According to DFT-PBE, IrCoAl₂ intermetallic [P4/mmm] has a net magnetic moment of 0.07 μB/atom.
According to DFT (LDA), CsSb₂Se₄ [P1̄] has a theoretical band gap of 0.80 eV.
At the DFT-PBEsol level, GeMnO₃ ilmenite shows a volume of 10.5 Å³/atom. Experimentally, GeMnO3 (Pbca) has a volume of 12.07 Å³/atom (diffraction).
At the DFT-PBE level, In₂AlAs₃ (indium aluminum arsenide) [I4̄m2] shows an elastic constant C44 of 37.60 GPa, a Poisson's ratio (Hill average) of 0.271, a Vickers hardness (empirical estimate) of 4.420 GPa, a longitudinal speed of sound in a polycrystal of 4.379 km/s, a transverse speed of sound in a polycrystal of 2.453 km/s and an elastic Debye temperature of 269.7 K.
At the DFT-PBEsol level, BaHfO₆SrZr [R3̄m] (-1% uniaxial strain along [1-100]) shows an energy relative to the unstrained cell of 1.046 meV/atom and a uniaxial stress, positive in tension of -2.451 GPa.
At the DFT-r2SCAN level, pyrophanite (MnO₃Ti) (-3% biaxial strain in the (0001) plane) shows a volume of 10.4 Å³/atom. Measurements on unstrained MnO3Ti (R-3) find a volume of 10.89 Å³/atom (diffraction).
According to GW (G0W0@PBE), 3R-S₂W has a theoretical band gap of 1.27 eV. Experimentally, S2W (R3m) has an optical gap of 2.07 eV (3R).
According to DFT-PBEsol, BaCaTi2O6 [Fm-3m] (+2% biaxial strain in the (110) plane) (remark: without LO-TO splitting) has a highest zone-center phonon frequency of 779 cm-1.
At the DFT-r2SCAN level, InGa2Al3N6 [P31m] shows an elastic Debye temperature of 678.8 K.
According to DFT-PBEsol, Ni3Zn3Ge2 [Pm] (+1% biaxial strain in the (001) plane) has a lattice constant a of 4.477 Å, a lattice constant b of 4.246 Å, a lattice constant c of 5.297 Å, a density of 8.535 g/cm³, a mean distance to the nearest neighbour of 2.511 Å and a shortest distance from Ni to its first shell of neighbours of 2.505 Å.
At the DFT-PBE level, WAlN2 [P3m1] (+2.4% biaxial strain in the (0001) plane, other dimensions held) shows a density of states within about 0.2 eV of the Fermi level of 0.717 states/eV per atom and a mean Fermi velocity of 2.338 10⁵ m/s.
At the PET-OMat-S (machine-learned potential) level, V₃Ga intermetallic [Cmmm] shows a formation energy of -0.08 eV/atom.
According to DFT (LDA), BiSbTe₂ [P3m1] has a volume of 32.8 Å³/atom.
According to DFT-PBEsol, ZrTi₂VSi₄ (zirconium titanium vanadium silicide) [Pmmm] has a longest distance from Ti to its first shell of neighbours of 2.943 Å.
At the DFT-r2SCAN level, Pb₃ZrTi₂O₉ (lead zirconium titanium oxide) [Cmmm] (at 2 GPa) shows a volume of 12.8 Å³/atom.
At the DFT-PBE level, LiCuZr₄Sb₆ (lithium copper zirconium antimonide) [I4̄2m] shows a density of states within about 0.4 eV of the Fermi level of 0.555 states/eV per atom.
At the PET-OMAD-S (machine-learned potential) level, InGa3Al2P6 [Cm] (+0.8% biaxial strain in the (100) plane) shows an energy relative to the unstrained cell of 1.466 meV/atom and a mean in-plane stress, positive in tension of 1.334 GPa.
According to rigid-ion Morse (force field), LN-type O₃TiZn (+0.5% uniaxial strain along [1-100]) has a volume of 10.1 Å³/atom.
At the AM05 level, cubic CuO₄Rh₂ (+1.5% uniaxial strain along [110]) (remark: doubtful) shows a density of states within about 0.4 eV of the Fermi level of 0.653 states/eV per atom and a spin polarisation near the Fermi level of -16.84 %.
At the DFT-PBE level, C₃MoSi₂ [P3m1] shows a volume of 11.3 Å³/atom.
At the BLYP+U level, CaCoO₂ (calcium cobalt oxide) [P4/mmm] (-0.8% uniaxial strain along [100]) shows a net magnetic moment of 0.65 μB/atom.
According to SevenNet-0 (machine-learned potential), Hf₅ZrN₆ (hafnium zirconium nitride) [P6̄m2] has a volume of 11.8 Å³/atom.
According to DFT-PBE, an ultrathin sheet of GeIn₂STe₃ (remark: doubtful) has a work function of 4.92 eV.
At the PET-OMat-S (machine-learned potential) level, Co₂OTe [P3m1] (+3.6% uniaxial strain along [11-20]) (remark: doubtful: it relaxed to a cell whose proportions differ from the given one's by over 8%) shows an energy relative to the unstrained cell of 2.653 meV/atom and a uniaxial stress, positive in tension of 1.363 GPa.